{"formula": "PbGe3", "sg": "P-6m2, #187", "xc": "MACE-MPA-0 (machine-learned potential)", "volume [Å³ per atom]": 27.8}
{"formula": "GaS", "sg": "Fm-3m, #225", "xc": "r²SCAN", "density of states within about 0.2 eV of the Fermi level [states/eV per atom]": 0.405}
{"formula": "tetragonal HfO2", "case": "+1.5% shear strain between [001] and [100]", "experiment": "unstrained HfO2 (phase not stated): smallest direct gap = 5.9 eV", "xc": "TASK", "theoretical smallest direct gap [eV]": 6.122}
{"formula": "ordered Hf0.5Zr0.5N", "sg": "P4/mmm, #123", "xc": "PBEsol", "bulk modulus [GPa]": 281}
{"formula": "NiCo2Ag", "sg": "P4/mmm, #123", "xc": "PET-OMat-S (machine-learned potential)", "volume [Å³ per atom]": 12.6}
{"formula": "GeTiCSn", "sg": "Pmm2, #25", "xc": "PBE", "formation energy [eV per atom]": 0.36}
{"formula": "NaLiNb2O6", "sg": "R3, #146", "case": "+2% uniaxial strain along [0001], other dimensions held", "xc": "PBEsol", "mean distance to the nearest neighbour [Å]": 1.955, "shortest distance from O to its first shell of neighbours [Å]": 1.882, "longest distance from O to its first shell of neighbours [Å]": 2.317}
{"formula": "In2Al4P3As3", "sg": "Cm, #8", "xc": "MACE-MPA-0 (machine-learned potential)", "volume [Å³ per atom]": 23.8}
{"formula": "ordered Hf0.5Ti0.5O2", "sg": "P6_3, #173", "experiment": "Hf0.5Ti0.5O2 (orthorhombic, Pbcn): optical gap = 3.42 eV (film, annealed, indirect allowed transition, XPS Hf:Ti 0.38:0.62, optical absorption)", "xc": "HSE06", "theoretical band gap [eV]": 5.77}
{"formula": "Co2PF", "sg": "R-3m", "case": "at 2 GPa", "xc": "LDA", "volume [Å³ per atom]": 9.7}
{"formula": "zinc-blende GaP", "experiment": "volume = 20.24 Å³/atom (diffraction)", "xc": "PET-OMAD-S (machine-learned potential)", "volume [Å³ per atom]": 20.1}
{"formula": "NbVO4", "sg": "Cmmm, #65", "case": "+1.5% uniaxial strain along [001]", "xc": "WC", "density of states within about 0.2 eV of the Fermi level [states/eV per atom]": 0.642, "spin polarisation near the Fermi level [%]": 90.91, "largest spin moment on one atom [μB]": 1.678}
{"formula": "NbSn3S6Se2", "sg": "Cm, #8", "xc": "MACE-MPA-0 (machine-learned potential)", "shear modulus (Hill average) [GPa]": 20.03, "Young's modulus (Hill average) [GPa]": 50.20}
{"formula": "CoPd", "sg": "R-3m, #166", "experiment": "CoPd (alloy, Fm-3m): saturation moment per atom = 1.165 μB (magnetic induction)", "xc": "r²SCAN", "net magnetic moment [μB per atom]": 1.14}
{"formula": "ordered In0.25Ga0.75As", "sg": "P-4m2, #115", "xc": "SCAN", "formation energy [eV per atom]": -0.35}
{"formula": "VReS4", "sg": "P-6m2, #187", "xc": "PBE", "density of states within about 0.2 eV of the Fermi level [states/eV per atom]": 0.892}